Calculated properties

Compound & Space group & System & experiment & Method & Remark & Result \\
\hline
PdHf$_{2}$Si$_{2}$ & C2/m & - & - & r2SCAN meta-GGA & - & lattice constant a 10.19 Å; lattice constant b 3.912 Å; lattice constant c 9.431 Å \\
Pt$_{5}$Ru$_{3}$ & P4/mmm & - & - & PET-OMat-S (machine-learned potential) & - & volume 14.9 Å³/atom \\
UAsS & I4/mmm & neutral S vacancy, 30-atom cell & - & rVV10 & - & density of states within about 0.4 eV of the Fermi level 1.583 states/eV per atom; spin polarisation near the Fermi level 68.16 %; largest spin moment on one atom 1.919 μB \\
perovskite RhSmO$_{3}$ & - & (001) slab, 5.3 Å thick layer & - & HSE06 hybrid DFT & - & net magnetic moment 1.00 μB/atom \\
Al$_{3}$Cu$_{7}$ & C2/m & (110) slab, 7.1 Å thick layer & - & r2SCAN meta-GGA & doubtful: the cells may differ in a second way, such as a distortion that only some of them made, so their differences needn't come from the stated change & work function 4.48 eV \\
Bi$_{6}$TaO$_{12}$ & R$\bar{3}$ & neutral native Bi interstitial, 38-atom supercell, referenced to the pure elements & - & r2SCAN+SOC & doubtful: it includes the strain energy of another functional's geometry & formation energy 1.53 eV \\
Cr$_{4}$W & I4/m & neutral W on the Cr site, 25-site supercell & - & r2SCAN meta-GGA & - & density of states within about 0.4 eV of the Fermi level 0.648 states/eV per atom \\
Ag4Al3 & R3 & - & - & SOGGA & - & volume 15.9 Å³/atom \\
GdPd2Si & Pnma & (100) surface, 7.3 Å film & - & HSE06 hybrid DFT & - & net magnetic moment 1.89 μB/atom \\
SnGeSTe & Pm & 2D slab, 1 layer thick & - & DFT-LDA & - & cleavage energy 0.60 J/m2 \\
beta-InSe & P6$_{3}$/mmc & - & band gap = 1.28 eV & DFT (PBEsol) & - & calculated widest gap near the Fermi level 0.305 eV; calculated gap between filled and empty levels 0.305 eV \\
PdIr$_{3}$Ca$_{2}$Ge$_{4}$ & P$\bar{4}$m2 & neutral Pd on the Ca site, 30-site supercell & - & r2SCAN meta-GGA & - & mean outward shift of the defect site's first shell of neighbours -0.033 Å; largest shift of a host atom 0.317 Å \\
Sc6GeTe5 & C2/m & - & - & DFT (PBEsol) & - & formation energy -1.18 eV/atom \\
A15 Mo$_{3}$Ge & Pm$\bar{3}$n & Re at the Ge position, 1-in-8 replacement & - & vdW-DF3-opt2 & - & density of states within about 0.4 eV of the Fermi level 0.621 states/eV per atom \\
Sn$_{5}$Cu$_{4}$Au$_{2}$Pd & P3m1 & Ni at the Cu position (site 1 of 4), 1-in-12 replacement & - & HSE06 hybrid DFT & doubtful & substitution energy -0.59 eV \\
Nb4Ru & C2/m & (110) surface, 12.7 Å film & - & DFT (PBEsol) & - & work function 4.13 eV \\
stannite Cu2CdGeSe4 & I-42m & Ga substituting for Cu, 1 in 8 & - & optB88-vdW & doubtful: it includes the strain energy of another functional's geometry & substitution energy -0.05 eV \\
ZnRhScMg & F$\bar{4}$3m & (110) slab, 4.5 Å thick layer & - & HSE06 hybrid DFT & - & work function 3.28 eV \\
NiCsAs & P$\bar{1}$ & - & - & r2SCAN meta-GGA & - & density of states within about 0.4 eV of the Fermi level 0.577 states/eV per atom \\
Cu$_{4}$Ag$_{5}$ & P$\bar{3}$m1 & - & - & r2SCAN meta-GGA & - & lattice constant a 2.794 Å; lattice constant c 19.78 Å \\
Ag$_{5}$PdBa$_{6}$ & C2/m & neutral Pd on the Ag site (next to 8 Ba), 36-site supercell & - & HSEsol & - & density of states within about 0.4 eV of the Fermi level 0.677 states/eV per atom \\
half-Heusler ZrNiGe & F-43m & (110) surface, 8.2 Å film & - & DFT (PBEsol) & doubtful: the gap is so narrow that the bands may be crossed or inverted & calculated smallest direct gap 0.209 eV \\
VInCGe & R3m & 2D slab, thickness of 2 layers & - & DFT-LDA & doubtful & work function 4.13 eV \\
CaGeO3 perovskite & Pnma & - & - & r2SCAN+SOC & - & calculated widest gap near the Fermi level 2.881 eV; calculated gap between filled and empty levels 2.881 eV \\